Simulation summary

With vdW-DF2, we obtain for trigonal selenium (remark: doubtful: it relaxed to a cell whose proportions differ from the given one's by over 8%) a lowest zone-centre optic mode frequency (negative when imaginary) of 92.49 cm-1.

With DFT (LDA), we obtain for CaInO2I (space group C2/m) a lowest zone-centre optic mode frequency (negative when imaginary) of 47.66 cm-1.

With r²SCAN+rVV10, we obtain for CdMgO3Zn (space group R3m) a formation enthalpy of -1.88 eV atom⁻¹.

Calculations on AuSTe2 (space group Cm) with r²SCAN+SOC yield a mean density of states in a window of roughly ±0.2 eV centred on EF of 0.342 states/eV per atom and an average vF of 5.827 10⁵ m/s.

With TASK, we obtain for NbRhPb (space group F-43m) a me* of 0.24 m_0.

Calculations on Pb3Sn3SeS5 (space group Cm) (-0.75% biaxial strain in the (100) plane) with DFT-PBEsol yield a V/N of 25.4 A^3/atom.

With DFT-r2SCAN, we obtain for CaBeZnTe3 (space group P3m1) a me* of 0.18 m_0.

With DFT-r2SCAN, we obtain for SnVZr (space group I4/mmm) (remark: without LO-TO splitting) an ω_max(Γ) of 272 cm-1.

Experimentally, ZnSe0.5Te0.5 (alloy, F-43m) has a band gap of 2.3 eV. Calculations on SeTeZn2 (space group P3m1) with DFT-HSE06 yield a calculated electronic band gap of 1.49 eV.

With r²SCAN-L, we obtain for CdMg4S2Se3 (space group R3m) a me* of 0.25 m_0.

With HSE12s, we obtain for CrNY2 (space group R-3m) (ε_biax = +3% in the (0001) plane) a magnetic moment of 0.83 μB/atom.

Calculations on O6SiSn2Ti (space group R3) with rVV10 yield a direction-averaged hole mass mh (harmonic mean) of 0.470 m_0, a G_Hill of 30.73 GPa, a VRH Young's modulus of 75.63 GPa, a C11 of 190.8 GPa and a C12 of 67.29 GPa.

With PBEsol+D3, we obtain for Br2Li4O (space group I4/mmm) (uniaxial strain ε = +2.25% along [110]) (remark: without LO-TO splitting) an ω_max(Γ) of 540 cm-1.

As measured, SrZrO3 (Pnma) has a volume of 13.79 Å³/atom (diffraction). With MACE-MPA-0 (machine-learned potential), we obtain for tetragonal SrZrO3 (space group I4/mcm) a V/N of 14.4 A^3/atom.

With r²SCAN+D3(BJ)-ATM, we obtain for Cl5GaK2 (space group I4mm) a V/N of 28.7 A^3/atom.

With DFT-HSE06, we obtain for BaC2MgO6 (space group R-3) (remark: without LO-TO splitting) an ω_max(Γ) of 1498 cm-1.